AgCo4Ni3 (P3m1, No. 156), biaxial ε_∥ = -1.5%, (0001) plane; HSEsol (remark: doubtful: the run may have ended in a false, metastable or unconverged electronic or spin state); magnetization M 1.31 μB per atom
Nb4VRh5 (P4/mmm, No. 123), biaxial ε_∥ = +1.5%, (001) plane; DFT (PBEsol); V/N 15.2 A^3/atom
V9Se8 (P1, No. 1); HSE06 hybrid DFT; formation energy per atom -0.80 eV per atom
vanadium(IV) telluride (P63mc, No. 186); rev-vdW-DF2; magnetization M 0.26 μB per atom
potassium trichloride (R-3m, No. 166); evGW@r2SCAN; calculated bandgap energy 7.07 eV
Sc2GeAt2 (R-3m, No. 166); HSE06+D3(BJ) (remark: doubtful: it includes the strain energy of another functional's geometry); formation energy per atom -1.30 eV per atom
Ta2SnSi3C6 (P1); r2SCAN meta-GGA; formation energy per atom 0.55 eV per atom
TaPd7 (Fm-3m); PBEsol+SOC; N(E) within ~0.2 eV of E_F 0.811 states/eV per atom
Li4CdN2 (C2/m, No. 12), biaxial ε_∥ = +2.4%, (0001) plane; MACE-MPA-0 (machine-learned potential); E(ε) − E(0) 4.760 meV atom⁻¹; mean in-plane stress σ_∥ (positive = tensile) 2.672 GPa
Li2CdSiS2Te2 (C2); PET-OMat-S (machine-learned potential); bulk modulus K 35 GPa
Ag5Cu3 (P2/m), +1.6% biaxial strain in the (001) plane; r2SCAN meta-GGA; N(E) within ~0.2 eV of E_F 0.300 states/eV per atom; E(ε) − E(0) 3.025 meV atom⁻¹; mean in-plane stress σ_∥ (positive = tensile) 1.700 GPa
Au5Zn4Al (P4/mmm, No. 123); DFT (PBEsol); V/N 15.4 A^3/atom
Sr2BiSbO2S3 (P-1, No. 2), ordered P-1 structure with 60% unlike-atom pairs; r2SCAN meta-GGA; configurational energy (Cm ordering taken as zero) -2.378 meV atom⁻¹
Zr3Se2 (I4/mmm, No. 139), at 1.5 gigapascals; r2SCAN+D3(BJ); N(E) within ~0.2 eV of E_F 0.333 states/eV per atom
Cd2Hg2STe3 (P3m1, No. 156), biaxial ε_∥ = -1%, (0001) plane; PBE0-1/3+SOC; calculated bandgap energy 1.01 eV
Heusler Co2MnGa; MACE-MPA-0 (machine-learned potential); formation energy per atom -0.26 eV per atom [experiment: formation enthalpy -120 kJ/mol, or -0.312 eV/atom (powder, 298 K, high-temperature direct synthesis calorimetry)]